crystal  space group  case  theory  remark  highest Γ-point phonon frequency [cm-1]  expt.
In$_4$NP$_2$As  P3m1, No. 156  with the lattice vectors of In$_4$NP$_2$Sb  hybrid DFT (HSE06)  without LO-TO splitting  493  -
hcp Co  -  +1% [1$\bar{1}$00] uniaxial strain  hybrid DFT (HSE06)  doubtful: the cell isn't fully relaxed; without LO-TO splitting  268  -
t-LaVO$_4$  -  -  DFT (r2SCAN)  without LO-TO splitting  885  LaVO4 (P21/c): highest zone-centre phonon = 882 cm⁻¹ (single crystal, polarized Raman)
Pd2In3  P-3m1  -1.2% uniaxial strain along [0001]  DFT (r2SCAN)  doubtful: the k-mesh, or the interpolation on it, may be too coarse; without LO-TO splitting  185  -
sodium potassium telluride (NaKTe)  P$\bar{6}$2m, No. 189  -  MACE-MPA-0 (machine-learned potential)  without LO-TO splitting  170  -
L12 NbRh$_3$  -  ε$_{biax}$ = +1.5% in the (110) plane  DFT (r2SCAN)  without LO-TO splitting  222  -
NaCuHgSnSe$_4$  I$\bar{4}$, No. 82  +2.4% (110) biaxial strain, out-of-plane dimension fixed  SevenNet-0 (machine-learned potential)  without LO-TO splitting  186  -
HgZn$_2$CdSSe$_3$  Cm, No. 8  ε$_{biax}$ = -0.75% in the (001) plane  DFT (r2SCAN)  without LO-TO splitting  273  -
cadmium lead tin sulfide (CdPb$_3$Sn$_2$S$_6$)  Pm, No. 6  at 3 GPa  DFT-PBEsol  without LO-TO splitting  257  -
Zr2VFe3  R-3m  -  DFT (r2SCAN)  doubtful; without LO-TO splitting  318  -
scandium indium yttrium nitride (Sc$_3$In$_3$YN$_7$)  R3m, No. 160  -  DFT (r2SCAN)  without LO-TO splitting  625  -
Be2Zn3Se3Te2  R3m  -  hybrid DFT (HSE06)  without LO-TO splitting  534  -
indium antimonide (InSb)  P4$_2$/mnm, No. 136  -  DFT-PBEsol  without LO-TO splitting  188  InSb (zincblende, F-43m): highest zone-centre phonon = 179.6 cm⁻¹ (300 K, polarized micro-Raman)
LaYRuPd  F-43m  -  PET-OMat-S (machine-learned potential)  without LO-TO splitting  147  -
beryllium cadmium zinc telluride (BeCd$_2$ZnTe$_4$)  R3m, No. 160  ε$_{biax}$ = +1% in the (0001) plane  PET-OMAD-S (machine-learned potential)  without LO-TO splitting  460  -
thallium cobalt chloride (TlCoCl$_3$)  P6$_3$/mmc, No. 194  ε$_{biax}$ = -2.4% in the (10$\bar{1}$0) plane  DFT-PBEsol  without LO-TO splitting  272  -